1. monoclinic PbGaF5 (C2/c): HLE17 m_e* 0.65 mₑ
2. trigonal Hf3Pt2S3Se7 (P3m1): HSE06+D3(BJ) calculated largest spacing between adjacent energy levels near the Fermi level 0.586 eV, calculated energy of the lowest unoccupied state relative to the highest occupied state 0.586 eV
3. hexagonal Ga2TeS (P6_3mc), freestanding sheet, 4 layers thick: DFT-LDA (remark: doubtful) valence band maximum below the vacuum level 4.14 eV
4. triclinic YPSe4 (P-1), freestanding sheet, 1-layer slab: r2SCAN+D3(BJ) valence band maximum below the vacuum level 6.28 eV
5. tetragonal BaFeRhAs2 (I-4m2), (100) face, 4.0 Å slab: PBEsol+DMFT largest paramagnetic-state d-shell local moment at long times 2.206 μ_B, maximum short-time (τ = 0) d-shell moment 2.500 μ_B
6. rhombohedral Sn2PtSe6 (R-3), freestanding sheet, 2 layers thick: DFT-LDA CBM depth below vacuum 4.85 eV
7. tetragonal CaAuCuGe2 (I-4m2), (100) face, 6.3 Å slab: r²SCAN mean distance to the closest neighbouring atom 2.595 Å, separation of the film's two opposite outermost atomic planes 4.905 Å, shortest interatomic distance 2.428 Å
8. monoclinic Ba5Ga2Bi5 (C2/m), (110) face, 9.0 Å slab: r²SCAN mean density of states in a window of roughly ±0.2 eV centred on E_F 0.320 states/eV per atom
9. monoclinic ZrNiZn3 (P2_1/m): r²SCAN atomic volume 14.8 A^3/atom
10. orthorhombic Ta2O5 (Cmmm), substitutional Ru impurity at the Ta site (Ru_Ta), 1 out of 8: HSE substitutional energy 8.09 eV
11. Ir2ZnAl, (110) surface slab, around 13 angstroms thick, outermost iridium swapped out for cobalt: HISS (remark: doubtful) vacuum work function 4.85 eV
12. MnHfAs2 (P-3m1), neutral Mn vacancy, 32-atom cell, from the pure elements: MACE-MPA-0 (machine-learned potential) formation energy E_f 0.61 eV
13. hexagonal Pt2Te (P6_3/mmc): WC mean density of states in a window of roughly ±0.4 eV centred on E_F 0.472 states/eV per atom
14. tetragonal La2PdO2 (I4/mmm), (100) face, 7.9 Å slab: r2SCAN+D3(BJ)-ATM CBM depth below vacuum 2.30 eV
15. triclinic Cr3W3B8 (P-1): GGA-PBEsol E_form -0.40 eV atom⁻¹
16. Ba4Si2Te5S3 (P1): r²SCAN atomic volume 35.6 A^3/atom
17. tetragonal Mn2Fe2Co3 (I4/mmm): GGA-PBEsol isotropic aggregate V_S 3.270 km s⁻¹, elastic Debye temperature θ_D 493.6 K
18. cotunnite PbCl2, (001) face, 14.9 Å slab: HSE calculated E_g (direct) 3.866 eV; vs measured: PbCl2 (Pnma): band gap 4.86 eV (probably a direct gap, at an unstated temperature, from optical spectra, on microcrystals embedded in NaCl)
19. hexagonal Nb3V2N5 (P-6m2), substitutional P impurity at the N site (P_N) (next to 3 Nb and 3 V), 1 out of 20: r2SCAN+D3(BJ) mean density of states in a window of roughly ±0.4 eV centred on E_F 0.182 states/eV per atom
20. monoclinic Ir7Rh3 (C2/m), (110) face, 11.0 Å slab: OFR2 vacuum work function 5.27 eV
21. tetragonal In3NSb2 (I-4m2), (100) face, 6.3 Å slab: r2SCAN+D3(BJ)-ATM (remark: doubtful: the gap is so narrow that the bands may be crossed or inverted) calculated energy band gap 0.12 eV
22. AlB2-type ZrB2 (P6/mmm), substitutional Ce impurity at the Zr site (Ce_Zr), 1 out of 8: GGA-PBEsol a-axis lattice constant 3.173 Å, c-axis length 3.580 Å, average distance from the impurity site to the 12 nearest atoms 2.607 Å, lattice volume change on a per-atom basis 3.249 %
23. orthorhombic TaNiPdAu (F222): HSE12s atomic volume 14.7 A^3/atom
24. RbIrTe2 (R-3m), (11-20) surface, 8.2 Å film: r²SCAN mean distance to the closest neighbouring atom 2.854 Å, separation of the film's two opposite outermost atomic planes 7.466 Å, shortest interatomic distance 2.547 Å